GGA-PBE run on Be4SeS3 (P-43m) finished: volume per atom = 15.2 Å^3/atom
GGA-PBE run on diamond-cubic Ge finished: volume per atom = 24.1 Å^3/atom; vs observed: volume 22.64 Å³/atom (298 K, diffraction)
GGA-PBEsol run on WNb (Cmmm, no. 65) finished: volume per atom = 16.4 Å^3/atom
SevenNet-0 (machine-learned potential) run on CoB (Pnma) finished: volume per atom = 7.7 Å^3/atom; vs observed: volume 7.86 Å³/atom (diffraction)
Stillinger-Weber (force field) run on Zn₃CdS₂Se₂ (P3m1, no. 156) finished: volume per atom = 22.4 Å^3/atom
GGA-PBE run on Li2TaNbO6 (R3) finished: volume per atom = 10.8 Å^3/atom
r2SCAN meta-GGA run on SnGe5N8 (Pm) finished: volume per atom = 13.0 Å^3/atom
GGA-PBE run on W₃SiC₄ (P4̄3m, no. 215) finished: volume per atom = 12.5 Å^3/atom
SevenNet-0 (machine-learned potential) run on Co2GeSi (P21) finished: volume per atom = 11.7 Å^3/atom
MACE-MPA-0 (machine-learned potential) run on Cu3Au-type PbPd₃ finished: volume per atom = 17.5 Å^3/atom; vs observed: volume 16.16 Å³/atom (diffraction)
optB88-vdW run on AlGaNAs (P3m1, no. 156) finished: volume per atom = 17.2 Å^3/atom
PBE+D3(BJ) run on ZnCaBr₄ (C2/m, no. 12) finished: volume per atom = 28.4 Å^3/atom